Relaxed structures from a DFT study of BAs (F-43m) with C on 1.56% of the B sites (5.7×10²⁰ cm⁻³); periodic array of neutral dopants, at the undoped r2SCAN lattice

They can include metastable forms, forms that only their symmetry keeps from distorting, and reference structures, such as a clean host or a free molecule. Many lattices were held, and may come from another functional.

A doped cell (64 As, 63 B and 1 C atoms), relaxed in r2SCAN on the undoped crystal's lattice:
128
Lattice="0 9.5689 9.5689 9.5689 0 9.5689 9.5689 9.5689 0" pbc="T T T"
C 0 0 0
As 1.194 1.194 1.194
As 3.583 3.583 1.198
As 5.985 5.985 1.198
As 8.374 8.374 1.194
B 4.784 2.391 2.391
B 2.391 4.784 2.391
B 7.178 4.785 2.391
B 4.785 7.178 2.391
As 3.583 1.198 3.583
As 1.198 3.583 3.583
As 5.98 3.588 3.588
As 3.588 5.98 3.588
As 8.371 5.985 3.583
As 5.985 8.371 3.583
As 10.767 8.371 3.591
As 8.371 10.767 3.591
B 2.391 2.391 4.784
B 7.178 2.391 4.785
B 4.784 4.784 4.784
B 2.391 7.178 4.785
B 7.178 7.178 4.784
B 11.962 7.175 4.786
B 9.569 9.569 4.784
B 7.175 11.962 4.786
As 5.985 1.198 5.985
As 3.588 3.588 5.98
As 8.371 3.583 5.985
As 1.198 5.985 5.985
As 5.98 5.98 5.98
As 10.765 5.982 5.982
As 3.583 8.371 5.985
As 8.373 8.373 5.981
As 13.156 8.373 5.982
As 5.982 10.765 5.982
As 10.765 10.765 5.981
As 8.373 13.156 5.982
B 4.785 2.391 7.178
B 2.391 4.785 7.178
B 7.178 4.784 7.178
B 11.962 4.786 7.175
B 4.784 7.178 7.178
B 9.569 7.177 7.177
B 14.352 7.175 7.175
B 7.177 9.569 7.177
B 11.96 9.569 7.177
B 4.786 11.962 7.175
B 9.569 11.96 7.177
B 7.175 14.352 7.175
As 8.374 1.194 8.374
As 5.985 3.583 8.371
As 10.767 3.591 8.371
As 3.583 5.985 8.371
As 8.373 5.981 8.373
As 13.156 5.982 8.373
As 1.194 8.374 8.374
As 5.981 8.373 8.373
As 10.765 8.373 8.373
As 15.547 8.371 8.371
As 3.591 10.767 8.371
As 8.373 10.765 8.373
As 13.157 10.765 8.373
As 5.982 13.156 8.373
As 10.765 13.157 8.373
As 8.371 15.547 8.371
B 9.569 4.784 9.569
B 7.177 7.177 9.569
B 11.96 7.177 9.569
B 4.784 9.569 9.569
B 9.569 9.569 9.569
B 14.354 9.569 9.569
B 7.177 11.96 9.569
B 11.96 11.96 9.569
B 16.754 11.953 9.58
B 9.569 14.354 9.569
B 14.353 14.353 9.572
B 11.953 16.754 9.58
As 8.371 3.591 10.767
As 5.982 5.982 10.765
As 10.765 5.981 10.765
As 3.591 8.371 10.767
As 8.373 8.373 10.765
As 13.157 8.373 10.765
As 5.981 10.765 10.765
As 10.765 10.765 10.765
As 15.547 10.767 10.767
As 8.373 13.157 10.765
As 13.156 13.156 10.765
As 10.767 15.547 10.767
B 7.175 4.786 11.962
B 4.786 7.175 11.962
B 9.569 7.177 11.96
B 7.177 9.569 11.96
B 11.96 9.569 11.96
B 16.754 9.58 11.953
B 9.569 11.96 11.96
B 14.352 11.962 11.962
B 19.127 11.953 11.953
B 11.962 14.352 11.962
B 9.58 16.754 11.953
B 11.953 19.127 11.953
As 8.373 5.982 13.156
As 5.982 8.373 13.156
As 10.765 8.373 13.157
As 8.373 10.765 13.157
As 13.156 10.765 13.156
As 10.765 13.156 13.156
As 15.549 13.158 13.158
As 13.158 15.549 13.158
B 7.175 7.175 14.352
B 9.569 9.569 14.354
B 14.353 9.572 14.353
B 11.962 11.962 14.352
B 9.572 14.353 14.353
B 14.353 14.353 14.353
B 19.134 14.353 14.353
B 14.353 19.134 14.353
As 8.371 8.371 15.547
As 10.767 10.767 15.547
As 13.158 13.158 15.549
As 15.549 15.549 15.549
B 11.953 9.58 16.754
B 9.58 11.953 16.754
B 19.127 16.754 16.754
B 16.754 19.127 16.754
B 11.953 11.953 19.127
B 14.353 14.353 19.134
B 16.754 16.754 19.127
